## NbZrCN (P4mm), -1.5% (001) biaxial strain
DFT-PBE results
density of states within about 0.4 eV of the Fermi level: 0.369 states/eV per atom
mean in-plane stress, positive in tension: -10.47 GPa

## Au3Sb (Pmm2)
DFT-r2SCAN results
remark: doubtful: it includes the strain energy of another functional's geometry
formation energy: 0.1 eV per atom

## ordered Al0.5Ga0.5P (P-4m2)
PET-OMat-S (machine-learned potential) results
volume: 21 Å³ per atom

## Al4ZnAg2Pd (Amm2)
PET-MAD-S 1.6 (machine-learned potential) results
volume: 16 Å³ per atom

## GeCrTe3, 2D form, +3.2% equibiaxial in-plane strain
DFT-PBE results
electron affinity: 4.6 eV

## TiO2 (P4_2/nmc), P = 8 GPa
PBEsol+U results
volume: 9 Å³ per atom
experiment: TiO2 (P42/mnm) at ambient pressure: volume = 10.39 Å³/atom (diffraction)

## NiPtCo2Fe2 (Amm2), -2% (001) biaxial strain
EAM (force field) results
volume: 11 Å³ per atom

## ordered In0.5Ga0.5S, 2D form
DFT-PBEsol results
remark: doubtful
ionization energy: 6.2 eV

## γ-KNO3, uniaxially strained by +3% along [1-100], zero transverse strain
HSE06@PBE results
theoretical smallest direct gap: 5.093 eV

## MoW2Ta2N5 (P3m1)
PET-MAD-S 1.6 (machine-learned potential) results
formation energy: -0.7 eV per atom

## SrCaMoWO8 (I-4), +1% biaxial strain in the (001) plane
DFT-PBE results
remark: doubtful
hole mass (harmonic mean over directions): 2.563 m_e

## Mg3SSe2 (I-4m2)
DFT-PBE results
volume: 26 Å³ per atom